DFT results

Within PET-OMAD-S (machine-learned potential), Sn3S2Se [P-3m1] (remark: without LO-TO splitting) is found to have a highest phonon wavenumber at q = 0 (without LO–TO splitting) of 210 cm⁻¹.
Within r2SCAN+rVV10, TmLi2In [Fm-3m] is found to have a density of states N(E) averaged over approximately E_F ± 0.2 eV of 2.215 states/eV per atom, a mean Fermi velocity ⟨v_F⟩ of 0.861 10⁵ m/s, a spin polarization near E_F of -88.42 % and a highest spin moment of any atom of 1.542 μ_B.
Within r2SCAN, K2NiGeO4 [Pc] is found to have a highest spin moment of any atom of 1.670 μ_B.
Within PBEsol, Fe3MnPtNi [P4mm] (remark: doubtful) is found to have a volume of 11.6 Å³ per atom.
ordered PtS0.75Se1.25 [P3m1] (P3m1 site ordering, fraction of unlike pairs = 38%) was studied in r2SCAN+D3(BJ), where its volume equals 20.0 Å³ per atom.
Within PBE, ordered Cd0.5Hg0.5Cl2 [C2/m] is found to have a m_e* of 0.42 m0.
ordered Cd0.625Zn0.375S0.5Se0.5 [Cm] was studied in PBEsol, where its formation enthalpy equals -0.61 eV atom⁻¹.
RbYAl8 [C2/m] (+1.5% biaxial strain parallel to (010)) was studied in PET-OMat-S (machine-learned potential), where its volume equals 22.3 Å³ per atom.
ZnLu2S4 [Fd-3m] was studied in PET-OMAD-S (machine-learned potential) (remark: without LO-TO splitting), where its highest phonon wavenumber at q = 0 (without LO–TO splitting) equals 349 cm⁻¹.
Within PBE, TaRu3 [Pm-3m] (constrained to the TaCo3 lattice) is found to have a lowest Γ-point phonon frequency excluding acoustic modes (imaginary reported as negative) of 197.6 cm⁻¹.
Within LDA, ordered Hg0.5Cd0.5S0.5Te0.5 [R3m] (+0.75% biaxial strain parallel to (10-10)) is found to have a strain-induced change in total energy of 0.595 meV atom⁻¹ and a half-trace of the in-plane stress tensor (compression negative) of 0.464 GPa.
Within HSE06, a 2D sheet of GeGa2Te4 (remark: doubtful: this k-mesh is coarse for a metal) is found to have a vacuum work function of 5.26 eV.
MoSn3S8 [R-3m] was studied in PW91, where its formation enthalpy equals -0.44 eV atom⁻¹.
Within r2SCAN, Mo2Cr [P-3m1] (remark: doubtful) is found to have a mean Fermi velocity ⟨v_F⟩ of 5.189 10⁵ m/s.
Within PET-MAD-S 1.6 (machine-learned potential), TiSiC2 [P3m1] (uniaxially strained by +0.5% along [0001]) (remark: without LO-TO splitting) is found to have a highest phonon wavenumber at q = 0 (without LO–TO splitting) of 787 cm⁻¹.
ordered Si0.5Ge0.5 [P3m1] was studied in PET-OMat-S (machine-learned potential), where its volume equals 22.0 Å³ per atom.
Within r2SCAN, wurtzite GaP [P63mc] (remark: doubtful: it includes the strain energy of another functional's geometry) is found to have a formation enthalpy of -0.51 eV atom⁻¹. Experimentally, GaP (zincblende, F-43m) has a formation enthalpy of -100.4 kJ/mol (298.15 K).
Within PBE, SrPbSn2O6 [I-42m] is found to have a volume of 13.9 Å³ per atom.
ordered Hf0.5Zr0.5O2 [P-3m1] ([1-100]–[11-20] shear strain: +4.5%) was studied in HSE06@PBE, where its calculated E_g equals 6.00 eV.
Within TPSS, a 2D sheet of ordered W0.5Mo0.5S2 is found to have a conduction band minimum below the vacuum level of 4.01 eV.
NiPt [P-6m2] (+1.2% uniaxial strain along [0001]) was studied in PBEsol, where its magnetic moment equals 0.54 μB/atom. When unstrained NiPt (disordered, Fm-3m) is measured, the saturation moment per atom is 0.25 μB (disordered, vibrating sample magnetometer).
Cs2MoZnF6 [Fm-3m] was studied in PBE, where its volume equals 23.9 Å³ per atom.
Within PBE, Cs3Bi7Se12 [Cm] (uniaxially strained by +1% along [100]) is found to have a hole effective mass (harmonic mean over directions) of 0.300 m0.
high quartz (SiO2) (+2% biaxial strain parallel to (0001)) was studied in PET-OMAD-S (machine-learned potential), where its volume equals 14.1 Å³ per atom. In experiments on unstrained SiO2 (P6222), the volume is 13.23 Å³/atom (diffraction).
purple gold (AuAl2) (uniaxially strained by -1.6% along [001]) was studied in PET-OMat-S (machine-learned potential), where its strain-induced change in total energy equals -0.065 meV atom⁻¹ and its uniaxial stress (tension positive) equals 0.054 GPa.
ordered Hg0.5Zn0.5Se [P3m1] was studied in PET-OMat-S (machine-learned potential) (remark: without LO-TO splitting), where its highest phonon wavenumber at q = 0 (without LO–TO splitting) equals 194 cm⁻¹.
wurtzite InP was studied in SCAN, where its K_0 equals 70 GPa. Measurements on InP (F-43m) find a bulk modulus of 71 GPa (from measured elastic constants).
Within PBE+D3(BJ), ordered TlGaSe1.5Te0.5 [P3m1] (uniaxially strained by +2.4% along [11-20]) is found to have an a-axis length of 4.022 Å, a c-axis length of 16.24 Å, a ρ of 6.558 g/cm3, an average nearest-neighbor distance of 2.644 Å, a shortest Tl–X distance (X in the first shell) of 2.714 Å and a longest Tl–X distance (X = first-shell neighbor) of 2.872 Å.
Within PBE, AlN [Fm-3m] is found to have a ρ of 4.015 g/cm3, an average nearest-neighbor distance of 2.039 Å, an a-axis length of 4.078 Å and an average nearest-neighbor distance at the 6-coordinate N site of 2.039 Å. Experimentally, AlN (Fm-3m) has a = 4.04 Å (rocksalt). Experimentally, AlN (P63mc) has a density of 3.25 g/cm³ (ceramic).
CuSbS2 [R-3m] was studied in PET-OMat-S (machine-learned potential), where its lowest Γ-point phonon frequency excluding acoustic modes (imaginary reported as negative) equals -51.62 cm⁻¹.
C54 TiSi2 (-2% biaxial strain parallel to (001)) was studied in LDA, where its density of states N(E) averaged over approximately E_F ± 0.2 eV equals 0.360 states/eV per atom and its half-trace of the in-plane stress tensor (compression negative) equals -8.113 GPa.
Al8C5 [R-3m] was studied in rev-vdW-DF2, where its density of states N(E) averaged over approximately E_F ± 0.4 eV equals 0.228 states/eV per atom.